At the MS-B86bl level, HfMoTiC₃ (P3m1, No. 156) shows a density of states within about 0.4 eV of the Fermi energy of 0.354 states/eV per atom.
At the WC level, CaLiBi (I4/mmm) shows a density of states within about 0.2 eV of the Fermi energy of 0.280 states/eV per atom.
According to DFT-PBEsol, Ga₂TiMg (P4/mmm, No. 123) has a density of states within about 0.2 eV of the Fermi energy of 0.371 states/eV per atom, a ⟨v_F⟩ of 5.277 10⁵ m/s, a Hill shear modulus of 66.24 GPa, a VRH Young's modulus of 160.5 GPa, an elastic stiffness c11 of 174.0 GPa and an elastic stiffness c12 of 35.42 GPa.
According to DFT-PBEsol, Ga3Al2NSb4 (R3m) has a density of states within about 0.2 eV of the Fermi energy of 0.142 states/eV per atom.
According to PET-OMAD-S (machine-learned potential), Sn2TaSe4Te2 (C2/m) has a V/N of 26.5 Å3/atom.
According to HSE12, ordered Co₂Al₂Si₀.₅Ge₀.₅ (C2/m, No. 12) has a V/N of 12.6 Å3/atom.
At the DFT (r2SCAN) level, LiICl₂ (P6₃/mmc, No. 194) shows a lowest zone-center optical phonon frequency (negative if imaginary) of -31.22 cm⁻¹.
At the DFT-PBEsol level, ordered In₀.₅Ga₀.₅B₂N₃ (Cm, No. 8) (remark: without LO-TO splitting) shows a maximum zone-center phonon frequency (no LO-TO splitting) of 1306 cm⁻¹.
At the hybrid DFT (HSE06) level, In₄TaHf (P4/mmm, No. 123) ((001) biaxial strain, ε = -2%) shows a density of states within about 0.2 eV of the Fermi energy of 0.319 states/eV per atom, an energy relative to the unstrained structure of 11.71 meV/atom and a mean in-plane stress σ_∥ (positive = tensile) of -4.321 GPa.
At the TASK level, Ag2N2C2SO (Pm) shows an electron effective mass m* of 0.71 m_0.
At the DFT (r2SCAN) level, γ′-Ni₄N shows a V/N of 10.1 Å3/atom.
At the rMS-RPBEl level, RuCaAs (P-6m2, No. 187) shows a density of states within about 0.2 eV of the Fermi energy of 0.890 states/eV per atom.
According to hybrid DFT (HSE06), ilmenite-type MnNaCl₃ ((11-20) biaxial strain, ε = -1.5%) has a V/N of 23.4 Å3/atom. In experiments on unstrained MnNaCl3 (R-3), the volume is 23.36 Å³/atom (diffraction).
At the DFT (r2SCAN) level, NiPdBaSi (R3m, No. 160) shows a density ρ of 6.459 g/cm³, an average nearest-neighbor distance ⟨d_NN⟩ of 2.642 angstrom, a lattice parameter a of 4.170 angstrom, a c of 16.92 angstrom and an average nearest-neighbor distance at the 6-coordinate Si site of 2.449 angstrom.
At the hybrid DFT (HSE06) level, Al8P4As3Sb (P3m1) (-1.5% uniaxial strain along [11-20]) shows a V/N of 22.2 Å3/atom.
At the DFT-PBEsol level, RhAgTe₂ (R-3m, No. 166) shows a density ρ of 7.259 g/cm³, an average nearest-neighbor distance ⟨d_NN⟩ of 2.632 angstrom, a lattice parameter a of 3.948 angstrom, a c of 23.68 angstrom and an average nearest-neighbor distance at the 2-coordinate Ag site of 2.632 angstrom.